First-principles data

MoSi [P213], +1.2% biaxial strain in the (110) plane / SevenNet-0 (machine-learned potential) / mean atomic volume: 14.7 Å3/atom
LaZrAl8 [C2/m] / LDA / average DOS within approximately ±0.2 eV of the Fermi level: 0.550 states/eV per atom
CoCrO<sub>4</sub>Pt<sub>2</sub> [C2/m], -0.75% equibiaxial strain in (001) / PBEsol / d<sub>max</sub> from O to its first coordination shell: 1.988 angstrom / strain perpendicular to the (001) plane: 0.879 %
wurtzite indium arsenide [P6<sub>3</sub>mc], at p = 3 GPa / MACE-MPA-0 (machine-learned potential) / mean atomic volume: 28.3 Å3/atom [experiment: InAs (F-43m) at ambient pressure: volume 27.79 Å³/atom (diffraction)]
Ga<sub>2</sub>NP [P3m1], (0001) biaxial strain, ε<sub>∥</sub> = +2%, ε<sub>⊥</sub> = 0 / PBE / average DOS within approximately ±0.2 eV of the Fermi level: 0.083 states/eV per atom / strain energy: 9.058 meV/atom / ⟨σ<sub>∥</sub>⟩ (tension positive): 4.280 GPa
Na3LiBr4 [P-43m] / LDA / formation energy per atom: -1.71 eV atom⁻¹
AgCuCoSn [F-43m], at 7.5 GPa / WC / average DOS within approximately ±0.2 eV of the Fermi level: 0.690 states/eV per atom / avg. Fermi velocity v<sub>F</sub>: 4.805 10⁵ m/s / spin polarization around the Fermi energy: -9.16 %
ZnGeO2 [C2/m], at 6 GPa / GLLB-SC / theoretical band gap E<sub>g</sub>: 2.44 eV
Al<sub>2</sub>In<sub>3</sub>NP<sub>4</sub> [R3m] / PET-OMAD-S (machine-learned potential) / polycrystalline shear modulus in the Voigt-Reuss-Hill approximation: 35.25 GPa / Hill-averaged Young's modulus: 92.04 GPa / Poisson's ratio (Voigt–Reuss–Hill average): 0.305 / empirically estimated Vickers hardness: 5.323 GPa / longitudinal wave velocity of the polycrystalline aggregate: 5.472 km/s / polycrystalline shear wave velocity: 2.896 km/s
ordered ZnSe<sub>0.5</sub>S<sub>0.5</sub> [P3m1], +1% strain applied along the [11-20] axis / PBEsol / mean atomic volume: 20.8 Å3/atom
HfN<sub>4</sub>W<sub>3</sub> [Cmmm] / PBEsol (remark: doubtful: it includes the strain energy of another functional's geometry) / formation energy per atom: -0.47 eV atom⁻¹
ordered W<sub>0.75</sub>Mo<sub>0.25</sub>O<sub>3</sub> [Pmm2], +1.2% strain applied along the [010] axis / PBE (remark: doubtful) / directional harmonic mean hole mass ⟨1/m<sub>h</sub>*⟩⁻¹: 1.706 mₑ